Computed values

r2SCAN gives TiAs in P63/mmc a volume per atom of 17 Å³/atom.

r2SCAN gives La8Ir5Ag intermetallic in No. 82 a volume per atom of 27 Å³/atom.

Experiment gives PbSb2O6 (P-31m) a volume of 14.49 Å³/atom (diffraction). r2SCAN gives rosiaite (PbSb2O6) a volume per atom of 15 Å³/atom.

r2SCAN predicts that Zr2IrZn intermetallic in No. 11 has a volume per atom of 19 Å³/atom.

Experimentally, MnB2 (P6/mmm) has a volume of 7.93 Å³/atom (diffraction). r2SCAN gives AlB2-type MnB2 a volume per atom of 8 Å³/atom.

In the lab, ZnGeP2 (I-42d) shows a volume of 20.05 Å³/atom (diffraction). r2SCAN gives chalcopyrite ZnGeP2 in I-42d a volume per atom of 20 Å³/atom.

r2SCAN predicts that Hf3GaC2 (hafnium gallium carbide) in No. 194 has a volume per atom of 15 Å³/atom.

Experiment gives WB (I41/amd) a volume of 10.27 Å³/atom (diffraction). r2SCAN gives α-WB in I41/amd a volume per atom of 10 Å³/atom.

Experimentally, Nb3Sb (Pm-3n) has a volume of 18.19 Å³/atom (diffraction). r2SCAN gives Nb3Sb in Pm-3n a volume per atom of 18 Å³/atom.

r2SCAN gives SrPtGa intermetallic in No. 198 a volume per atom of 25 Å³/atom.

r2SCAN+rVV10 gives CaBiO2I in No. 107 a volume per atom of 21 Å³/atom.

r2SCAN gives Lu5Ge3 (lutetium germanide) in No. 193 a volume per atom of 23 Å³/atom.

r2SCAN+rVV10 predicts that Ba4Bi2O in I4mm has a volume per atom of 37 Å³/atom.

r2SCAN predicts that YGa3 intermetallic in No. 221 has a volume per atom of 19 Å³/atom.

Measurements on TiN (Fm-3m) find a volume of 9.51 Å³/atom (diffraction). r2SCAN predicts that rock salt TiN in No. 225 has a volume per atom of 9 Å³/atom.

r2SCAN gives Sc2CuAl3 intermetallic in No. 166 a volume per atom of 17 Å³/atom.

r2SCAN predicts that HfCdZn4 intermetallic in No. 216 (nonmagnetic calculation) has a volume per atom of 16 Å³/atom.

r2SCAN predicts that Hf2NiGa3 intermetallic in No. 166 has a volume per atom of 16 Å³/atom.

r2SCAN predicts that Sr3MgO (strontium magnesium oxide) in No. 221 has a volume per atom of 30 Å³/atom.

r2SCAN predicts that In2Nb2O7 (indium niobium oxide) in No. 1 has a volume per atom of 15 Å³/atom.

r2SCAN gives Cu2CdIn2Se5 (copper cadmium indium selenide) in No. 8 a volume per atom of 25 Å³/atom.

r2SCAN gives Cu2AlBSe4 in No. 82 a volume per atom of 19 Å³/atom.

r2SCAN predicts that LaInO (lanthanum indium oxide) in No. 129 has a volume per atom of 24 Å³/atom.

r2SCAN gives CuIn3Sb2Te2 in P-4m2 a volume per atom of 33 Å³/atom.